DFT (r2SCAN) predicts that nickel hafnium antimonide (Ni2HfSb) (space group P6_3/mmc) has a cell volume per atom of 15.6 A^3/atom. DFT (r2SCAN) gives GaNbO4 (gallium orthoniobate) (space group C2/m) a cell volume per atom of 12.5 A^3/atom. Measurements on GaNbO4 (C2) find a volume of 12.59 Å³/atom (diffraction). DFT (r2SCAN) predicts that Ti6SiC4 (space group P6_3/mmc) has a cell volume per atom of 12.0 A^3/atom. DFT (r2SCAN) gives the Ba-Sr-Au compound Ba12SrAu7 (space group R-3) a cell volume per atom of 47.6 A^3/atom. DFT (r2SCAN) gives scandium gallium telluride (Sc5Ga2Te2) (space group Cmce) a cell volume per atom of 22.2 A^3/atom. DFT (r2SCAN) gives rock-salt LaAs (space group Fm-3m) a cell volume per atom of 29.8 A^3/atom. In experiments on LaAs (Fm-3m), the volume is 29.09 Å³/atom (diffraction). r²SCAN+rVV10 gives TlDyS2 (space group R-3m) a cell volume per atom of 25.6 A^3/atom. DFT (r2SCAN) gives tetragonal barium dioxide a cell volume per atom of 16.6 A^3/atom. Measurements on it find a volume of 16.33 Å³/atom (diffraction). HSEsol gives the Ca-Mg-Bi compound Ca2MgBi2 (space group Cmc2_1) a cell volume per atom of 30.6 A^3/atom. r²SCAN+U predicts that copper magnesium mercury oxide (Cu32MgHg15O64) (space group I-4) has a cell volume per atom of 11.0 A^3/atom. r²SCAN+rVV10 predicts that InGe6Te8 (space group R-3) has a cell volume per atom of 30.5 A^3/atom. DFT (r2SCAN) gives radium calcium oxide (RaCa2O3) (space group P-3m1) a cell volume per atom of 16.6 A^3/atom. HSEsol gives BiIn31Se32S16 (space group Cm) a cell volume per atom of 32.9 A^3/atom. DFT (r2SCAN) predicts that scandium germanide (Sc3Ge2) (space group P4/mbm) has a cell volume per atom of 20.0 A^3/atom. r²SCAN+rVV10 gives Sc2Si2O7 (scandium pyrosilicate) (space group P2_1/m) a cell volume per atom of 11.1 A^3/atom. As measured, Sc2Si2O7 (C2/m) has a volume of 11.47 Å³/atom (diffraction). DFT (r2SCAN) gives Ni4SiP (space group Pnma) a cell volume per atom of 10.9 A^3/atom. DFT (r2SCAN) gives RuAl4 (space group P-421c) a cell volume per atom of 15.7 A^3/atom. r²SCAN+U gives LiNbO3-type LiUO3 a cell volume per atom of 12.8 A^3/atom. DFT (r2SCAN) gives UPt (space group Cmcm) a cell volume per atom of 22.9 A^3/atom. In the lab, UPt (Cmcm) shows a volume of 21.93 Å³/atom (diffraction). r²SCANh predicts that ordered Mg0.25Zn0.75Se (space group I-42m) has a cell volume per atom of 23.6 A^3/atom. DFT (r2SCAN) predicts that TiCrC2 (space group P63/mmc) has a cell volume per atom of 9.1 A^3/atom. DFT (r2SCAN) predicts that Ho6TlGa2 (space group Immm) has a cell volume per atom of 26.8 A^3/atom. DFT (r2SCAN) gives Nd5Bi3 (space group P63/mcm) a cell volume per atom of 32.1 A^3/atom. DFT (r2SCAN) predicts that CsV3O8 (caesium trivanadate) (space group P2_1/m) has a cell volume per atom of 14.7 A^3/atom. revTPSS gives Y4As3 (space group I-43d) a cell volume per atom of 23.2 A^3/atom. DFT (r2SCAN) gives YZn5 (space group P6/mmm) a cell volume per atom of 16.6 A^3/atom. Experiment gives YZn5 (P6/mmm) a volume of 17.00 Å³/atom (diffraction). DFT (r2SCAN) gives niobium aluminum tin carbide (Nb4AlSnC2) (space group P-6m2) a cell volume per atom of 15.2 A^3/atom. DFT (r2SCAN) predicts that V16CSe15 (space group Fmm2) has a cell volume per atom of 17.7 A^3/atom. r²SCAN+rVV10 predicts that Si2(CN2)N2 (space group Aea2) has a cell volume per atom of 13.1 A^3/atom. r²SCAN+rVV10 gives cesium hafnium chloride (CsHf2Cl9) (space group P2/c) a cell volume per atom of 28.3 A^3/atom. DFT (r2SCAN) gives scandium vanadium iron germanide (Sc4V23FeGe24) (space group C2) a cell volume per atom of 15.0 A^3/atom. hybrid DFT (HSE06) gives calcium lanthanum gallium oxide (CaLaGa3O7) (space group Cmm2) a cell volume per atom of 13.9 A^3/atom.